formula	symmetry	system	method	remark	result	experiment
Sr2Cu2SiGe3	Amm2	-	DFT-PBEsol	-	DOS near E_F (about ±0.2 eV) 0.344 states/eV per atom; polycrystalline shear modulus in the Voigt-Reuss-Hill approximation 42.96 GPa; Young's modulus (Voigt–Reuss–Hill average) 107.5 GPa; Poisson's ratio (Voigt–Reuss–Hill average) 0.251; speed of sound (longitudinal, polycrystalline) 4.740 km/s; transverse sound velocity v_t of the polycrystalline aggregate 2.733 km/s	-
Lu2Pt3PdGa2	P3m1	-	DFT (r2SCAN)	-	DOS near E_F (about ±0.2 eV) 0.515 states/eV per atom	-
Y₂Mn₃NiSi₄	P4̄m2, tetragonal	-	DFT-PBEsol	-	DOS near E_F (about ±0.2 eV) 0.591 states/eV per atom; spin polarisation in the vicinity of the Fermi level 2.22 %; largest atomic spin magnetic moment 2.008 Bohr magnetons	-
NbS	P-6m2	+1.5% uniaxial strain along [1-100]	HISS	-	DOS near E_F (about ±0.2 eV) 0.505 states/eV per atom; Fermi-surface average of v_F 7.142 10⁵ m/s; ΔE vs. the undeformed cell 2.673 meV atom⁻¹; uniaxial stress (tension positive) 3.812 GPa	-
Mg₃La₃NiPd₂	P6̄2m, hexagonal	-	AM05	-	DOS near E_F (about ±0.2 eV) 0.770 states/eV per atom	-
ZrTe	P-6m2	+2.4% uniaxial strain along [11-20], other dimensions held	DFT (r2SCAN)	-	DOS near E_F (about ±0.2 eV) 0.147 states/eV per atom; ΔE vs. the undeformed cell 5.561 meV atom⁻¹; uniaxial stress (tension positive) 3.075 GPa	-
TbAuCu₄	F4̄3m, cubic	at the lattice parameters of UAuCu₄	PBEsol+U	-	DOS near E_F (about ±0.2 eV) 0.514 states/eV per atom; spin polarisation in the vicinity of the Fermi level -11.85 %	-
Ba₂PrRuO₆	P4/mmm, tetragonal	-	PBEsol+SOC	-	DOS near E_F (about ±0.2 eV) 0.605 states/eV per atom; largest atomic spin magnetic moment 1.124 Bohr magnetons; largest single-atom μ_orb (magnitude) 0.540 Bohr magnetons	Ba2PrRuO6 (P21/c): ordered moment 2.2 μB (for Pr, give or take 0.1, at 7 K, by neutron diffraction)
Ge₂Si	P6₃/mmc, hexagonal	-	revTPSS	-	DOS near E_F (about ±0.2 eV) 0.430 states/eV per atom	-
Ru	-	+1.6% biaxial (0001) strain at constant perpendicular cell length	DFT (LDA)	-	DOS near E_F (about ±0.2 eV) 0.784 states/eV per atom; Fermi-surface average of v_F 6.932 10⁵ m/s; ΔE vs. the undeformed cell 16.98 meV atom⁻¹; mean in-plane stress σ_∥ (positive = tensile) 12.49 GPa	-
Ni₂CuIn₂	P3̄m1, trigonal	-	optB88-vdW	-	DOS near E_F (about ±0.2 eV) 0.569 states/eV per atom	-
L12-ordered CoPt₃	-	biaxially strained by +1% in the (110) plane	mTASK	doubtful: the run may have ended in a false, metastable or unconverged electronic or spin state	DOS near E_F (about ±0.2 eV) 1.252 states/eV per atom; Fermi-surface average of v_F 3.388 10⁵ m/s; spin polarisation in the vicinity of the Fermi level -57.64 %; largest atomic spin magnetic moment 2.361 Bohr magnetons	unstrained CoPt3 (Pm-3m): ordered moment 1.64 μB (for Co, polarized neutron diffraction)
InGa2Se4	P-42m	+2.4% biaxial strain in the (100) plane	hybrid DFT (HSE06)	-	DOS near E_F (about ±0.2 eV) 0.261 states/eV per atom	-
Fe₂C	I4/mcm, tetragonal	at 4 GPa	DFT (r2SCAN)	-	DOS near E_F (about ±0.2 eV) 0.687 states/eV per atom; spin polarisation in the vicinity of the Fermi level -9.48 %; largest atomic spin magnetic moment 2.378 Bohr magnetons	-
Mo₅Ni₂	C2/m, monoclinic	at 6 GPa	DFT (r2SCAN)	-	DOS near E_F (about ±0.2 eV) 0.764 states/eV per atom	-
PtNb₂S₄Se₂	C2/m, monoclinic	biaxially strained by -1.2% in the (010) plane	SOGGA11	-	DOS near E_F (about ±0.2 eV) 0.174 states/eV per atom	-
CsCl-type MgY	-	-	MS-B86bl	-	DOS near E_F (about ±0.2 eV) 1.200 states/eV per atom; Fermi-surface average of v_F 3.307 10⁵ m/s	-
In₃GaTe₄	Pmmm, orthorhombic	-	PBEsol+D3(BJ)	-	DOS near E_F (about ±0.2 eV) 0.456 states/eV per atom	-
Y₃NiZn₂Al₃	P6̄2m, hexagonal	uniaxial strain ε = +2% along [0001]	DFT-PBEsol	-	DOS near E_F (about ±0.2 eV) 0.731 states/eV per atom; uniaxial stress (tension positive) 0.492 GPa	-
Sr₃Zn₄Si₂	C2/m, monoclinic	biaxially strained by +1.5% in the (001) plane	DFT-PBEsol	-	DOS near E_F (about ±0.2 eV) 0.447 states/eV per atom; ΔE vs. the undeformed cell 3.314 meV atom⁻¹; mean in-plane stress σ_∥ (positive = tensile) 1.602 GPa	-
V₂Pt₃	Immm, orthorhombic	-	AM05	-	DOS near E_F (about ±0.2 eV) 0.835 states/eV per atom	-
Pt₂Cu₃Ga₂	R3m, rhombohedral	-	WC	-	DOS near E_F (about ±0.2 eV) 0.401 states/eV per atom	-
Ni₂NbGe₂	I4/mmm, tetragonal	-	rev-vdW-DF2	-	DOS near E_F (about ±0.2 eV) 0.623 states/eV per atom	-
VTe₂	P6₃mc, hexagonal	-	SOGGA11	-	DOS near E_F (about ±0.2 eV) 0.897 states/eV per atom; spin polarisation in the vicinity of the Fermi level 0.14 %; largest atomic spin magnetic moment 0.230 Bohr magnetons	-
Co4PtNi3	C2/m	-2.25% biaxial strain in the (100) plane	DFT-PBEsol	-	DOS near E_F (about ±0.2 eV) 1.088 states/eV per atom; spin polarisation in the vicinity of the Fermi level -68.98 %; largest atomic spin magnetic moment 1.803 Bohr magnetons; ΔE vs. the undeformed cell 20.70 meV atom⁻¹; mean in-plane stress σ_∥ (positive = tensile) -13.17 GPa	-
Au₂Ag₆Bi	Immm, orthorhombic	under +2.25% shear between [100] and [001]	DFT-PBEsol	doubtful	DOS near E_F (about ±0.2 eV) 0.250 states/eV per atom	-
Cs2NbI6	Fm-3m	+2.4% biaxial strain in the (110) plane	DFT (r2SCAN)	doubtful: a missing or small moment may come from starting with too little spin, or none	DOS near E_F (about ±0.2 eV) 1.214 states/eV per atom	-
SrAuBi	I4₁md, tetragonal	-	hybrid DFT (HSE06)	-	DOS near E_F (about ±0.2 eV) 0.257 states/eV per atom	-
GaBiS4	Cmmm	-	TPSS	-	DOS near E_F (about ±0.2 eV) 0.649 states/eV per atom	-
Au4Cu4Ge	I4/mmm	-	DFT (LDA)	-	DOS near E_F (about ±0.2 eV) 0.293 states/eV per atom	-
CuO	P4₂/mmc, tetragonal	biaxially strained by +1.5% in the (110) plane	DFT-PBEsol	-	DOS near E_F (about ±0.2 eV) 0.558 states/eV per atom; Fermi-surface average of v_F 3.000 10⁵ m/s; ΔE vs. the undeformed cell 1.967 meV atom⁻¹; mean in-plane stress σ_∥ (positive = tensile) 1.992 GPa	-
WGaF₆	F4̄3m, cubic	-	WC	-	DOS near E_F (about ±0.2 eV) 1.795 states/eV per atom	-